Computed values

ScSCl in P-6m2 by CHGNet 0.3.0+D3(BJ) (machine-learned potential) → volume per atom 26.1 Å³ per atom
W₃Ta₂HfC₆ in P4/mmm by HISS → volume per atom 10.7 Å³ per atom
1T-HfSe₂ in P-3m1, pressure: 3 GPa by HSE06+D3(BJ) → volume per atom 22.1 Å³ per atom
Bi₂Sn₂Te₅ in Cm by SevenNet-l3i5 (machine-learned potential) → volume per atom 36.3 Å³ per atom
AgScY₂ in P4mm by OFR2 → volume per atom 25.9 Å³ per atom
Bi2S3 in R-3c, +0.8% uniaxial strain along [0001] by r2SCAN → volume per atom 27.9 Å³ per atom [measured: unstrained Bi2S3 (Pnma): volume = 24.91 Å³/atom (diffraction)]
Mg5S3SeTe in Imm2, at 1 GPa by PET-OMAD-S (machine-learned potential) → volume per atom 24.7 Å³ per atom
Nb₅Ge in Cmmm by PET-MAD-S 1.6 (machine-learned potential) → volume per atom 17.5 Å³ per atom
MgAg2GeTe4 in I-42m by TM → volume per atom 31.1 Å³ per atom
HgAg₂GeS₄ in I-42m by LDA → volume per atom 21.8 Å³ per atom
FeN in I4/mmm by SCAN+rVV10 → volume per atom 8.8 Å³ per atom [measured: FeN (F-43m): volume = 9.99 Å³/atom (diffraction)]
NbAuAl2 in P4/mmm, -2% biaxial strain in the (100) plane by r²SCAN+SOC → volume per atom 15.7 Å³ per atom
HgPb₄Se₂Te₃ in R3m by GFN1-xTB (tight binding) → volume per atom 27.8 Å³ per atom
CdPo in F-43m by r²SCANh → volume per atom 37.9 Å³ per atom [measured: volume = 37.01 Å³/atom (diffraction)]
stannite ZnCu₂GeS₄ in I-42m by r²SCAN+rVV10 → volume per atom 18.3 Å³ per atom
Ag3PO4 in I-42m by HSE06 → volume per atom 14.6 Å³ per atom [measured: Ag3PO4 (P-43n): volume = 13.68 Å³/atom (diffraction)]
Au4TeSe in P4mm by rVV10 → volume per atom 26.5 Å³ per atom
TlY₂CsTe₄ in P-6m2 by rVV10+SOC → volume per atom 37.3 Å³ per atom
Ruddlesden–Popper Ti₂Sr₃O₇ in I4/mmm by MACE-MPA-0 (machine-learned potential) → volume per atom 13.3 Å³ per atom [measured: volume = 12.92 Å³/atom (diffraction)]
Ta3Sn in Pm-3n by HSE06 → volume per atom 18.5 Å³ per atom [measured: volume = 18.36 Å³/atom (diffraction)]
B1 AlN, pressure: 15 GPa by r2SCAN → volume per atom 7.8 Å³ per atom [measured: AlN (P63mc) at ambient pressure: volume = 10.43 Å³/atom (diffraction)]
Pt₂CaP₄ in I4/mmm by vdW-DF3-opt1 → volume per atom 18.8 Å³ per atom
Hf2N2Te in P63/mmc by PBEsol → volume per atom 15.9 Å³ per atom
Pt₃NiTi₄Ge₄ in P-43m by r2SCAN → volume per atom 16.9 Å³ per atom